According to r2SCAN, Cu$_{5}$Zn$_{4}$Al intermetallic (space group P4/mmm) has a volume per atom of 12.5 A^3/atom. According to PET-OMat-S (machine-learned potential), Hf$_{5}$ZrC$_{4}$N$_{2}$ (space group C2/m) has a volume per atom of 12.4 A^3/atom. At the PBEsol level, titanium aluminum nitride (TiAlN$_{2}$) (space group R$\bar{3}$m) shows a volume per atom of 8.8 A^3/atom. At the MACE-MPA-0 (machine-learned potential) level, Ba4WSnO8 (space group P4/mmm) shows a volume per atom of 16.9 A^3/atom. According to optB88-vdW, tin sulfide (SnS) (space group Imm2) (uniaxial strain ∥ [001]: +1%) has a volume per atom of 25.8 A^3/atom. Measurements on unstrained SnS (Pnma) find a volume of 24.19 Å³/atom (diffraction). According to PBEsol, TaFeGa$_{5}$ intermetallic (space group P4/mmm) ((001) plane strained biaxially by -2.25%) has a volume per atom of 14.7 A^3/atom. At the rVV10 level, C$_{8}$H$_{9}$NS (space group P$\bar{1}$) shows a volume per atom of 10.0 A^3/atom. At the LDA level, cubic Mn$_{3}$Ga (space group Fm$\bar{3}$m) shows a volume per atom of 11.1 A^3/atom. At the PET-OMat-S (machine-learned potential) level, strontium gold phosphide (SrAuP) (space group P6$_{3}$/mmc) shows a volume per atom of 23.6 A^3/atom. At the PBEsol level, Sr2Rh4NiP3 (space group P-4m2) shows a volume per atom of 16.4 A^3/atom. According to PET-OMat-S (machine-learned potential), Mg$_{3}$ZnPb$_{2}$S$_{4}$Se$_{2}$ (space group P1) ((001) plane strained biaxially by +0.75%) has a volume per atom of 27.2 A^3/atom. At the PBEsol level, Hf$_{2}$Si$_{5}$C$_{7}$ (space group R3m) shows a volume per atom of 11.8 A^3/atom. At the r2SCAN level, La$_{3}$Ta$_{2}$N$_{5}$O$_{2}$ (space group I4/mmm) shows a volume per atom of 14.3 A^3/atom. According to r2SCAN+rVV10, HfFe$_{4}$Zr intermetallic (space group F$\bar{4}$3m) has a volume per atom of 14.5 A^3/atom. According to PBEsol, Li$_{3}$PSe$_{4}$ (space group I$\bar{4}$2m) has a volume per atom of 22.5 A^3/atom. According to r2SCAN, Ba$_{2}$BiPO$_{6}$ (space group Fm$\bar{3}$m) has a volume per atom of 13.6 A^3/atom.